First-principles data

ordered ScP0.25As0.25Sb0.5 (space group Imma) was studied in r²SCAN, where its cell volume per atom equals 23 Å³/atom. Sr2AgO2Br (space group R-3m) was studied in PET-OMat-S (machine-learned potential), where its cell volume per atom equals 24 Å³/atom. Within PET-MAD-S 1.6 (machine-learned potential), Li2AgAsSe3S (space group Cm) is found to have a cell volume per atom of 23 Å³/atom. Within r²SCAN, Fe2Pd6Cu intermetallic (space group Fmmm) is found to have a cell volume per atom of 14 Å³/atom. ZrMn6AlIn3Sn2 (space group P-6m2) was studied in r²SCAN, where its cell volume per atom equals 19 Å³/atom. MgPb6S7 (magnesium lead sulfide) (space group C2/m) was studied in HSE, where its cell volume per atom equals 26 Å³/atom. Within r²SCAN+SOC, HfNbN (hafnium niobium nitride) (space group P4/nmm) is found to have a cell volume per atom of 14 Å³/atom. Within r²SCAN, Ca5PdAg4 intermetallic (space group P4/mmm) is found to have a cell volume per atom of 24 Å³/atom. Sc4Ge2O (space group I4/mmm) was studied in GGA-PBEsol, where its cell volume per atom equals 18 Å³/atom. NaCl-type YS was studied in r²SCAN, where its cell volume per atom equals 21 Å³/atom. When it is measured, the volume is 20.65 Å³/atom (diffraction). CoPt5 intermetallic (space group P4/mmm) was studied in EAM (force field), where its cell volume per atom equals 14 Å³/atom. Ca3Hf2TaN6 (calcium hafnium tantalum nitride) (space group C2/m) was studied in PET-OMat-S (machine-learned potential), where its cell volume per atom equals 13 Å³/atom. Y3AgZn2 intermetallic (space group P4/mmm) was studied in GGA-PBEsol, where its cell volume per atom equals 22 Å³/atom. Within GGA-PBEsol, Sc3AsSe2 (space group C2/m) is found to have a cell volume per atom of 20 Å³/atom. Within GGA-PBEsol, ordered Zr1.5Ti0.5CoGe (space group Pm) is found to have a cell volume per atom of 17 Å³/atom. Within GGA-PBEsol, CoNi4Pd (space group P4/mmm) is found to have a cell volume per atom of 11 Å³/atom. AgInS2 (silver indium sulfide) (space group Pmn21) was studied in r²SCAN+D4, where its cell volume per atom equals 25 Å³/atom. Experimentally, AgInS2 (R-3m) has a volume of 19.76 Å³/atom (diffraction). Within r²SCAN, Cd5S3Te2 (space group Imm2) is found to have a cell volume per atom of 29 Å³/atom. Within PET-MAD-S 1.6 (machine-learned potential), PtPdTe2Se2 (space group P21/c) is found to have a cell volume per atom of 22 Å³/atom. Cs3Ag3P2 (space group R-3m) was studied in r²SCAN, where its cell volume per atom equals 32 Å³/atom. Within r²SCAN, Ta2Co2AlSb (tantalum cobalt aluminum antimonide) (space group I-42d) is found to have a cell volume per atom of 16 Å³/atom. Within HISS, Ni2PdSn4 intermetallic (space group C2/m) is found to have a cell volume per atom of 19 Å³/atom. AgAl4InSe8 (silver aluminum indium selenide) (space group P-42m) was studied in r²SCAN, where its cell volume per atom equals 26 Å³/atom. MoN (molybdenum nitride) (space group Pm-3m) was studied in GGA-PBEsol, where its cell volume per atom equals 11 Å³/atom. Measurements on MoN (P63mc) find a volume of 10.01 Å³/atom (diffraction). Within GGA-PBEsol, ZnPb3S4 (space group Pm-3m) is found to have a cell volume per atom of 24 Å³/atom. Within mBEEF, Zn4Se5O3 (space group P-43m) is found to have a cell volume per atom of 17 Å³/atom. Within GGA-PBEsol, GaAl3P3Bi (space group R3m) is found to have a cell volume per atom of 23 Å³/atom. Within PET-MAD-S 1.6 (machine-learned potential), Y2Au2Sn intermetallic (space group P42/mnm) is found to have a cell volume per atom of 23 Å³/atom. Ni3Pt (space group P63/mmc) was studied in r²SCAN, where its cell volume per atom equals 12 Å³/atom. Within rVV10, CdSnSCl2 (space group Cmcm) is found to have a cell volume per atom of 25 Å³/atom. Within r²SCAN, MnAg3S4 (space group I-42m) is found to have a cell volume per atom of 22 Å³/atom. Within r²SCAN, Fe2Pd3Pt3 (space group Fmmm) (remark: not the ground state) is found to have a cell volume per atom of 15 Å³/atom.